Calculated properties

Task: estimate the HSE06 result for silver yttrium double molybdate (YAgMo₂O₈) (P-3m1).
Answer: formation energy -2.15 eV/atom

Task: estimate the PET-OMAD-S (machine-learned potential) result for BeCd₄Se₅ (I-4).
Answer: formation energy -0.60 eV/atom

Q: What does r2SCAN give for Fr2AgCl6 (Fm-3m) (at 4.5 GPa)?
A: The density of states within about 0.2 eV of the Fermi level is 0.346 states/eV per atom.

Q: What does HSE06 give for tetragonal calcium titanium trioxide (I4/mcm) (+1.5% shear strain between [100] and [001])?
A: The computed band gap is 3.81 eV.
In the lab, unstrained CaTiO3 (Pnma) shows a band gap of 3.3 eV (powder, diffuse reflectance).

Task: estimate the r2SCAN result for S₂SbSc₄ (Cmcm).
Answer: formation energy -1.62 eV/atom

Task: estimate the sX-LDA result for AuCu₂Sn₃ (P6₃/mmc).
Answer: computed band gap 0.00 eV

Q: What does BLYP give for Ba₂CoO₆Ru (Fm-3m)?
A: The magnetic moment is 0.57 μB/atom.

Task: estimate the PBEsol+DMFT result for Sc3CoRh2Pt6 (C2/m) (-3.6% biaxial strain in the (001) plane, other dimensions held).
Answer: largest lasting moment of a d shell in the paramagnet 1.176 μB, largest instantaneous moment of a d shell 1.705 μB and mass enhancement of the quasiparticles 1.694

Task: estimate the PET-OMat-S (machine-learned potential) result for Fe₂GeSi (P2₁).
Answer: bulk modulus 176 GPa

Q: What does rev-vdW-DF2 give for Br₄HgPbTl₂ (C2/m) (-1.5% biaxial strain in the (100) plane)?
A: The electron effective mass is 0.32 m_e.

Task: estimate the SCAN+rVV10 result for chrysene (C₁₈H₁₂) (at 1.5 GPa).
Answer: hole mass (harmonic mean over directions) 1.663 m_e

Task: estimate the r2SCAN result for Ag₂Cu₃Rh (P3m1).
Answer: formation energy 0.15 eV/atom

Task: estimate the r2SCAN result for RbCrS2O8 (P-3) (remark: doubtful).
Answer: hole mass (harmonic mean over directions) 7.769 m_e

Q: What does r2SCAN give for Co₅NiPd₄ (P3m1) (-2% uniaxial strain along [1-100])?
A: The density of states within about 0.2 eV of the Fermi level is 0.839 states/eV per atom, the spin polarisation near the Fermi level is -67.76 % and the largest spin moment on one atom is 2.110 μB.

Task: estimate the HSE06 result for trimanganese dinitride (Mn₃N₂) (I4/mmm) (+2% biaxial strain in the (001) plane) (remark: not the ground state).
Answer: magnetic moment 1.92 μB/atom

Task: estimate the vdW-DF3-opt2 result for Ge₂Rh (Fm-3m) (remark: without LO-TO splitting).
Answer: highest zone-center phonon 181 cm-1